First-principles data

* CsCrTe2(11-20) slab (space group R-3m), 4.1 Å film: GGA-PBEsol magnetic moment per atom 0.75 μ_B/atom
* PuOs2Si2(100) slab (space group I4/mmm), 4.1 Å film: r²SCAN (remark: doubtful) magnetic moment per atom 0.74 μ_B/atom
* TiVN(11-20) slab (space group P3m1), 5.8 Å film: r²SCAN (remark: doubtful) magnetic moment per atom 0.32 μ_B/atom
* NpTe (space group Pm-3m): PBEsol+SOC magnetic moment per atom 2.19 μ_B/atom
* CoS2 (space group Pa-3): SCAN magnetic moment per atom 0.33 μ_B/atom; vs experimental value: saturation moment per atom 0.3033 μB (pyrite, single crystal, magnetometry)
* HfTi3Br10I2 (space group Cm): HSE06+D3(BJ) (remark: doubtful) magnetic moment per atom 0.12 μ_B/atom
* Cu2V2O7 (space group Fdd2), (010) surface, 10.2 Å film: r²SCAN (remark: not the ground state) magnetic moment per atom 0.18 μ_B/atom
* PtNi6Zn2 (space group C2/m): GGA-PBEsol magnetic moment per atom 0.22 μ_B/atom